{"compound": "TiMoC", "space_group": "P3m1", "method": "MACE-MPA-0 (machine-learned potential)", "volume per atom [A^3/atom]": 12.3}
{"compound": "monoclinic Ta₂Nb₂AsP₃", "space_group": "Cm, no. 8", "system": "m/n superlattice, m = 1, n = 1", "method": "DFT-PBEsol", "N(E) within ~0.4 eV of E_F [states/eV per atom]": 0.238}
{"compound": "trigonal TiNbC", "space_group": "P3m1, no. 156", "method": "DFT-PBE", "formation enthalpy [eV atom⁻¹]": -0.59}
{"compound": "LiBiTi2O6", "space_group": "R3", "method": "DFT (LDA)", "remark": "doubtful: it includes the strain energy of another functional's geometry", "formation enthalpy [eV atom⁻¹]": -2.83}
{"compound": "monoclinic CdMg₃Se₄", "space_group": "Cm, no. 8", "method": "DFT-r2SCAN", "hole effective mass m_h* harmonically averaged over directions [mₑ]": 0.743}
{"compound": "rhombohedral LiAg", "space_group": "R3̄m, no. 166", "system": "m/n superlattice, m = 1, n = 1", "method": "r2SCAN+D4", "theoretical E_g [eV]": 0.00}
{"compound": "InGaSbAs", "space_group": "R3m", "method": "PET-OMAD-S (machine-learned potential)", "formation enthalpy [eV atom⁻¹]": -0.17}
{"compound": "triclinic Co₂Ni₂SiGe₃", "space_group": "P1, no. 1", "system": "m/n superlattice, m = 2, n = 2", "method": "DFT-PBE", "theoretical density [g/cm^3]": 7.618, "mean nearest-neighbour distance [Å]": 2.328, "unit cell dimension a [Å]": 5.357, "lattice constant b [Å]": 5.959, "lattice parameter c [Å]": 6.573, "mean bond length at the Ni site for 10-fold coordination [Å]": 2.577}
{"compound": "orthorhombic TaNb₃BiAsP₂", "space_group": "Pmm2, no. 25", "system": "m/n superlattice, m = 1, n = 1", "method": "rSCAN", "remark": "doubtful: it includes the strain energy of another functional's geometry", "formation enthalpy [eV atom⁻¹]": -0.55}
{"compound": "trigonal Mo₂S₂TeSe", "space_group": "P3m1, no. 156", "system": "m/n superlattice, m = 1, n = 1", "method": "HSE06@PBE", "theoretical E_g [eV]": 0.88}
{"compound": "tulameenite (FePt₂Cu)", "method": "RPBE", "remark": "not the ground state", "net magnetic moment μ [Bohr magnetons per atom]": 1.01}
{"compound": "PtSSe", "system": "sheet, two layers, turned 180°, Se over S", "method": "DFT (LDA)", "remark": "doubtful", "E_vac − E_VBM [eV]": 6.46}
{"compound": "Ti4Ag2LiCu", "space_group": "P4mm", "system": "1 + 1 superlattice", "method": "r2SCAN+D3(BJ)", "volume per atom [A^3/atom]": 16.0}
{"compound": "tetragonal HfZrPd₂Sn₂", "space_group": "P4̄m2, no. 115", "system": "m/n superlattice, m = 1, n = 1", "method": "DFT-PBEsol", "volume per atom [A^3/atom]": 20.8}
{"compound": "trigonal WMoS₂Te₂", "space_group": "P3m1, no. 156", "method": "DFT (LDA)", "average electron effective mass [mₑ]": 0.48}
{"compound": "trigonal CdHgZn₂S₄", "space_group": "P3m1, no. 156", "system": "m/n superlattice, m = 1, n = 1", "method": "PET-MAD-S 1.6+D3(BJ) (machine-learned potential)", "bulk modulus [GPa]": 66}
{"compound": "orthorhombic Fe₂CoPt₃Ni₂", "space_group": "Pmm2, no. 25", "method": "DFT-PBE", "formation enthalpy [eV atom⁻¹]": -0.17}
{"compound": "orthorhombic TaW₂", "space_group": "Fmmm, no. 69", "method": "DFT-PBEsol", "theoretical E_g [eV]": 0.00}
{"compound": "Sb2Se2Te", "system": "sheet, two layers, parallel, Se over Te", "method": "PET-OMAD-S+D3(BJ) (machine-learned potential)", "adhesion energy between the two layers [J m-2]": 0.710}
{"compound": "MoWRe6", "space_group": "P-6m2", "system": "2 + 2 superlattice", "method": "PET-OMAD-S (machine-learned potential)", "volume per atom [A^3/atom]": 14.9}
{"compound": "Ge4SSe3", "space_group": "Pm", "method": "LDA (VWN)", "theoretical E_g [eV]": 0.71, "experiment": "GeS0.25Se0.75 (alloy, Pnma): band gap 1.27 eV (nanostructure, diffuse reflectance)"}
{"compound": "monoclinic SnGe₃S₂TeSe", "space_group": "Pm, no. 6", "system": "m/n superlattice, m = 1, n = 1", "method": "DFT (LDA)", "volume per atom [A^3/atom]": 22.4}
{"compound": "Ti2Mo2CN", "space_group": "Imm2", "method": "DFT-PBE", "N(E) within ~0.4 eV of E_F [states/eV per atom]": 0.739}
{"compound": "Ba6PNBi2", "space_group": "P-3m1", "system": "1 + 1 superlattice", "method": "PBE+D4", "average electron effective mass [mₑ]": 0.20}